With DFT (r2SCAN), we obtain for alpha-Y$_{2}$Si$_{2}$O$_{7}$ (P$\bar{1}$, no. 2) ([001] axis strained uniaxially by +0.5%) (remark: without LO-TO splitting) a highest zone-center phonon of 1040 cm⁻¹.
With MACE-MPA-0 (machine-learned potential), we obtain for HgScAu (P6$_{3}$/mmc, no. 194) a shear modulus (Hill average) of 29.43 GPa, a Young's modulus (Hill average) of 79.20 GPa, an energy relative to the P-62m structure of -53.76 meV/atom, a Poisson's ratio (Hill average) of 0.346, a longitudinal speed of sound in a polycrystal of 3.227 km/s and a transverse speed of sound in a polycrystal of 1.568 km/s.
Calculations on Lu$_{2}$ScAlO$_{6}$ (C2/m, no. 12) ([010] axis strained uniaxially by +1.5%) with DFT (r2SCAN) yield a lowest optical phonon at the zone centre (negative if imaginary) of -56.26 cm⁻¹, a mean electronic relative permittivity of 4.149 and a long-wavelength refractive index (mean over directions) of 2.037.
As measured, unstrained Zr3Rh (phase not stated) has a band gap of 0 eV (a metal, no gap). Calculations on Zr$_{3}$Rh (Pm$\bar{3}$n, no. 223) (in the unit cell of Nb$_{3}$Rh) with HSEsol yield a computed band gap of 0.00 eV.
With DFT (r2SCAN), we obtain for RbIBr2 (R-3m) (-1.2% uniaxial strain along [0001]) an energy relative to the unstrained cell of 0.200 meV/atom and a uniaxial stress, positive in tension of -0.104 GPa.
With optPBE-vdW, we obtain for FeNiAu$_{2}$ (P4mm, no. 99) a density of states within about 0.2 eV of the Fermi level of 0.815 states/eV per atom, a mean Fermi velocity of 2.998 10⁵ m/s, a spin polarisation near the Fermi level of -62.29 %, a largest spin moment on one atom of 2.885 μB, a magnetocrystalline anisotropy (positive for an easy axis) of -0.098 meV/atom and a magnetocrystalline anisotropy per volume (positive for an easy axis) of -1.047 MJ/m³.
With DFT (LDA), we obtain for Mo$_{2}$PtCo$_{5}$ (Amm2, no. 38) a magnetic moment of 0.15 μB per atom.
Calculations on intermetallic Cs3RbK2Bi2 (No. 156) with HSEsol yield a computed band gap of 0.36 eV.
Calculations on CO$_{2}$ (R$\bar{3}$m, no. 166) with rVV10 yield a median energy of the optical transitions of 8.954 eV.
Experiment gives ScNbO4 (P2/c) an optical gap of 4.8 eV (from a fit with excitons, not a Tauc plot, at room temperature, by diffuse reflectance, on a powder). With DD-r2SCANH, we obtain for ScNbO$_{4}$ (I4$_{1}$/amd, no. 141) a computed band gap of 5.85 eV.
With DSH, we obtain for NaCrSe2 (P-3m1) (at 3 GPa) a computed band gap of 1.90 eV.
With rev-vdW-DF2, we obtain for ScSb$_{3}$Se$_{6}$ (R$\bar{3}$m, no. 166) a formation energy of -0.62 eV per atom.
Calculations on Cd$_{6}$Ag$_{2}$Ga (P$\bar{3}$m1, no. 164) with DFT (r2SCAN) yield a density of states within about 0.2 eV of the Fermi level of 0.281 states/eV per atom.
Calculations on MnPt$_{4}$Ni$_{5}$ (P4/m, no. 83) with WC (remark: doubtful: it includes the strain energy of another functional's geometry) yield a formation energy of -0.12 eV per atom.
Calculations on LaInCu$_{2}$Te$_{4}$ (P2/m, no. 10) (in the unit cell of YInCu$_{2}$Te$_{4}$) with M08-HX yield a computed band gap of 2.69 eV.
Calculations on Ba3Sn5 (Cmcm) (+3% biaxial strain in the (001) plane, other dimensions held) with PBEsol+D3 yield an energy relative to the unstrained cell of 14.77 meV/atom and a mean in-plane stress, positive in tension of 2.198 GPa.
Calculations on KInAs (C2/m, no. 12) with DFT (r2SCAN) (remark: without LO-TO splitting) yield a highest zone-center phonon of 193 cm⁻¹.
With MS1, we obtain for MnFe$_{8}$Pd$_{3}$ (Pmmm, no. 47) a magnetic moment of 2.30 μB per atom.
Calculations on SiTe$_{2}$ (Pa$\bar{3}$, no. 205) ([111] axis strained uniaxially by -0.8%) with r2SCAN+rVV10 yield a density of states within about 0.4 eV of the Fermi level of 0.549 states/eV per atom.
Calculations on BaPt4Ag (F-43m) with DFT (PBEsol) yield a volume of 18.8 Å³ per atom.
Calculations on C9H7Sb3 (P-1) with DFT (LDA) yield a density of states within about 0.4 eV of the Fermi level of 0.079 states/eV per atom.
With LAK, we obtain for H$_{4}$Hg$_{2}$N$_{2}$BrCl (Pmm2, no. 25) (-2.4% (001) biaxial strain) a hole mass (harmonic mean over directions) of 0.842 m_e.
Calculations on Ag$_{4}$Au$_{5}$Zn (P2/m, no. 10) ([100] axis strained uniaxially by +1%) with hybrid DFT (HSE06) yield a density of states within about 0.2 eV of the Fermi level of 0.243 states/eV per atom, an energy relative to the unstrained cell of 0.880 meV/atom and a uniaxial stress, positive in tension of 0.434 GPa.
Calculations on RbCoCrF$_{6}$ (P312, no. 149) with PET-OMat-S (machine-learned potential) yield an elastic constant C44 of 13.34 GPa, a Poisson's ratio (Hill average) of 0.311, a longitudinal speed of sound in a polycrystal of 4.060 km/s, a transverse speed of sound in a polycrystal of 2.128 km/s and an elastic Debye temperature of 274.7 K.